Simulation summary

crystal	symmetry	case	functional	remark	result	observed
MnLiCsTe2	I-4m2, #119	+1.6% biaxial strain in the (001) plane, other dimensions held	DFT-r2SCAN	not the ground state	minimum optical phonon frequency ω_min at the Γ point (imaginary modes negative) 45.02 cm^-1	-
AlWTaTi	F-43m, #216	-	PET-OMAD-S (machine-learned potential)	-	polycrystalline longitudinal sound velocity 4.644 km/s; polycrystalline transverse sound velocity 2.155 km/s; Debye temperature derived from elastic moduli 286.6 K	-
ZrHfN2O	I4mm, #107	-	DFT-HSE06	-	calculated VBM–CBM gap 2.6 eV	-
CuRh2Mg3	P4/mmm, #123	-	PET-OMAD-S (machine-learned potential)	-	compression modulus 102 GPa	-
InNi2Zr	Fm-3m, #225	on the lattice of TiNi2In	PET-OMat-S (machine-learned potential)	without LO-TO splitting	highest phonon wavenumber at q = 0 (without LO–TO splitting) 234 cm^-1	-
Al5Co2	C2/m, #12	-	DFT (LDA)	-	DOS near E_F (about ±0.2 eV) 0.373 states/eV per atom	-
LiRu	P-6m2	-	DFT-r2SCAN	-	ΔE_f 0.2 eV atom⁻¹	-
Sn2Au	C2/c, #15	-	HSE03	-	volume per atom 24 Å3/atom	Sn2Au (Pbca): volume = 23.88 Å³/atom (diffraction)
VNb5Hf2S12	P1, #1	-	DFT-PBEsol	-	electron effective mass 0.49 m_e	-
Ca2SrNSb	P4/mmm, #123	-	GLLB-SC	-	orientationally averaged effective hole mass (harmonic average) 0.289 m_e	-
InScO2	R-3m	-	MACE-MPA-0 (machine-learned potential)	-	ΔE_f -1.7 eV atom⁻¹	-
LiTl4Br3I2	C2/m	-	DFT-r2SCAN	-	orientationally averaged effective hole mass (harmonic average) 0.671 m_e	-
MgCa2Te3	P-3m1, #164	-	DFT-PBEsol	-	minimum optical phonon frequency ω_min at the Γ point (imaginary modes negative) 66.58 cm^-1; orientationally averaged electronic relative permittivity ε_r,∞ 7.426; average linear CTE at 300 K 16.18 10⁻⁶/K; linear thermal expansivity normal to the c-axis at 300 K 16.75 10⁻⁶/K; c-axis coefficient of thermal expansion (CTE) at 300 K 15.03 10⁻⁶/K; average Grüneisen parameter at 300 K 1.546	-
HfAsP	P4/nmm, #129	-	DFT-HSE06	-	DOS near E_F (about ±0.2 eV) 0.295 states/eV per atom	-
CNH6F	R3m	-	PET-OMAD-S+D3(BJ) (machine-learned potential)	without LO-TO splitting	highest phonon wavenumber at q = 0 (without LO–TO splitting) 3035 cm^-1	-
CoMoEuP2	I-4m2, #119	-	DFT-PBEsol	-	volume per atom 16 Å3/atom	-
Cd2STe	P3m1, #156	-	CHGNet 0.3.0 (machine-learned potential)	-	volume per atom 31 Å3/atom	-
Cs2SiCl6	Fm-3m, #225	-	DFT-PBEsol	-	minimum optical phonon frequency ω_min at the Γ point (imaginary modes negative) 51.64 cm^-1; orientationally averaged electronic relative permittivity ε_r,∞ 2.858; isotropically averaged refractive index n(λ → ∞) 1.691; birefringence (n_e − n_o) 0.000	-
B2NP	P-4m2, #115	-1% uniaxial strain along [001]	r²SCAN+D4	-	volume per atom 9 Å3/atom	-
niobium diarsenide (NbAs2)	C2/m, #12	+1% biaxial strain in the (001) plane	r²SCANh+SOC	-	strain energy 3.327 meV/atom; mean biaxial stress (tension positive) 2.958 GPa	-
SnSc2PbO6	R3, #146	-	DFT-r2SCAN	-	compression modulus 151 GPa	-
titania (TiO2)	Pnma, #62	-	DFT-HSE06	-	calculated VBM–CBM gap 4.1 eV	TiO2 (TiO2(B)): band gap = 3.0 eV (n-type)
AlInNa2Se4	I-4, #82	-	DFT-HSE06	-	volume per atom 29 Å3/atom	-
2H-cuprous aluminate	-	-1% biaxial strain in the (11-20) plane	DFT-PBEsol	-	minimum optical phonon frequency ω_min at the Γ point (imaginary modes negative) 65.56 cm^-1; mean phonon thermal conductivity κ_ph at a temperature of 300 K 63.54 W/(m·K); lattice thermal conductivity κ_⊥ (normal to c) at 300 K 56.98 W/(m·K); lattice thermal conductivity κ_L along c at 300 K 76.67 W/(m·K); isotopically pure lattice thermal conductivity κ_pure at 300 K, averaged over x, y and z 64.47 W/(m·K)	unstrained CuAlO2 (delafossite, R-3m): thermal conductivity = 3.5 W/(m K) (298 K, bulk material), thermal conductivity = 3.5 W/(m K) (298 K)